Calculated properties

Task: estimate the PBEsol result for Sn2Ge2SSe3 (R-3m) (+0.8% biaxial strain in the (0001) plane).
Answer: energy relative to the unstrained structure 0.759 meV/atom and mean in-plane normal stress in the tension-positive convention 0.726 GPa

Q: What does revPBE give for Sn2Ge2STe3 (Cm) (remark: doubtful: it includes the strain energy of another functional's geometry)?
A: The heat of formation is -0.19 eV atom⁻¹.

Q: What does PBE+D3(BJ) give for 2H-WSSe (+3% shear strain between [1-100] and [11-20])?
A: The nearest-neighbor distance averaged over all atoms is 2.441 angstrom, the minimum first-shell coordination distance d_min of S is 2.401 angstrom and the maximum first-shell S–neighbour separation r_max is 2.423 angstrom.

Q: What does PET-OMAD-S (machine-learned potential) give for TaTiSi2 (Cmmm) (+1.6% biaxial strain in the (010) plane) (remark: without LO-TO splitting)?
A: The highest Γ-point phonon frequency is 358 cm-1.

Task: estimate the PET-OMat-S+D3(BJ) (machine-learned potential) result for AlB₅N₆ (No. 189) (-4.5% uniaxial strain along [1-100]).
Answer: volume 9.0 Å3/atom

Q: What does PBE give for rock-salt SnAs (+3.6% shear strain between [110] and [001])?
A: The theoretical E_gap is 0.00 eV.

Experimentally, unstrained AlSb (zincblende, F-43m) has a static permittivity of 11.
Task: estimate the PBEsol result for wurtzite AlSb (+1.5% biaxial strain in the (0001) plane, other dimensions held) (remark: doubtful).
Answer: total (electronic + ionic) dielectric constant 13.4

Task: estimate the PBEsol result for ZnMg₂O₃ (No. 12) (-1% biaxial strain in the (001) plane).
Answer: total (electronic + ionic) dielectric constant 13.3

Task: estimate the rVV10 result for NbSeTe (P3m1) (remark: doubtful).
Answer: density of states within about 0.4 eV of the Fermi energy 0.800 states/eV per atom

Task: estimate the PBE result for GaCu₂ScO₄ (No. 164) (at 6 GPa) (remark: doubtful).
Answer: directional harmonic mean hole mass ⟨1/mh*⟩⁻¹ 1.052 m_0

Q: What does PBE give for Fe3Ni4 (C2/m)?
A: The volume is 11.3 Å3/atom.

Q: What does PBE give for InGa (R-3m) (remark: doubtful)?
A: The density of states within about 0.2 eV of the Fermi energy is 0.364 states/eV per atom.

When NaBiTi2O6 (alloy, R3c) is measured, the refractive index is 2.321 (film, transmission fringes).
Q: What does r2SCAN give for NaBiTi2O6 (R3) (+0.8% uniaxial strain along [0001])?
A: The lowest optical phonon frequency at Γ (imaginary shown as negative) is 92.81 cm-1, the mean electronic dielectric constant ε∞ is 5.864, the zero-frequency electronic refractive index (directional average) is 2.422 and the birefringence (ne − no) is -0.221.

Task: estimate the BLYP result for an atomically thin sheet of VOBr (+0.75% biaxial strain in its plane).
Answer: theoretical E_gap 0.00 eV

Task: estimate the PBEsol result for Pb₂AlPS₆ (No. 225).
Answer: heat of formation -0.23 eV atom⁻¹

Task: estimate the PBE+D3(BJ) result for PdTeSe (P3m1).
Answer: theoretical E_gap 0.00 eV

Task: estimate the PET-MAD-S 1.6 (machine-learned potential) result for NaLiB2H8 (Amm2).
Answer: heat of formation -0.31 eV atom⁻¹

Q: What does PBE give for BiCd₃Sb (No. 67)?
A: The density of states within about 0.4 eV of the Fermi energy is 0.410 states/eV per atom.

Task: estimate the TPSS result for Bi₄AlCdSr₂ (No. 119) (-4.5% biaxial strain in the (001) plane).
Answer: density of states within about 0.2 eV of the Fermi energy 0.366 states/eV per atom

When unstrained Ag5Eu (P6/mmm) is measured, the volume is 21.17 Å³/atom (diffraction).
Q: What does PET-OMat-S (machine-learned potential) give for Ag₅Eu (No. 191) (+1% biaxial strain in the (0001) plane)?
A: The volume is 22.1 Å3/atom.

Task: estimate the PBEsol result for PtVSi (No. 216) (on the lattice of TaPtSi).
Answer: theoretical E_gap 0.00 eV

Task: estimate the PBEsol result for CrPbSTe (R3m) (remark: not the ground state).
Answer: volume 22.7 Å3/atom

Q: What does PBEsol give for NiAl2 (P-3m1)?
A: The density of states within about 0.2 eV of the Fermi energy is 0.419 states/eV per atom.

Task: estimate the PET-MAD-S 1.6+D3(BJ) (machine-learned potential) result for MgZnO2 (R3m) (-1.5% biaxial strain in the (0001) plane).
Answer: energy relative to the unstrained structure 4.213 meV/atom and mean in-plane normal stress in the tension-positive convention -4.000 GPa

Q: What does PET-MAD-S 1.6 (machine-learned potential) give for Si₃P₄ (No. 159)?
A: The arithmetic mean of the Voigt and Reuss shear moduli is 37.48 GPa, the Young's modulus E in the Hill approximation is 94.52 GPa, the C11 is 121.3 GPa, the C12 is 44.99 GPa, the C13 is 32.53 GPa and the C33 is 130.1 GPa.

Task: estimate the PBE result for Al₂Ga₃P₅ (No. 160).
Answer: lowest optical phonon frequency at Γ (imaginary shown as negative) 57.05 cm-1

Task: estimate the PET-OMAD-S (machine-learned potential) result for Ta3Al5 (Pmmm).
Answer: volume 16.0 Å3/atom

Q: What does PBEsol give for TiSiC2 (R3m) (+1% biaxial strain in the (0001) plane)?
A: The εzz (z normal to the (0001) plane) is -0.552 %.

Q: What does PBE+D3(BJ)-ATM give for MoSi2-type Au2Al (I4/mmm)?
A: The density of states within about 0.2 eV of the Fermi energy is 0.237 states/eV per atom and the ⟨vF⟩ is 11.60 10⁵ m/s.

Task: estimate the PBEsol result for ZnPbTe₂ (No. 115).
Answer: volume 35.8 Å3/atom

Q: What does PBE give for NbInBa₄O₈ (No. 12) (+3% biaxial strain in the (100) plane) (remark: doubtful)?
A: The electron band mass is 2.04 m_0.

Task: estimate the PET-OMat-S (machine-learned potential) result for Co₂RuMnSi₂ (No. 164).
Answer: arithmetic mean of the Voigt and Reuss shear moduli 94.95 GPa, Young's modulus E in the Hill approximation 246.9 GPa, C11 362.1 GPa, C12 152.7 GPa, C13 128.9 GPa and C33 316.9 GPa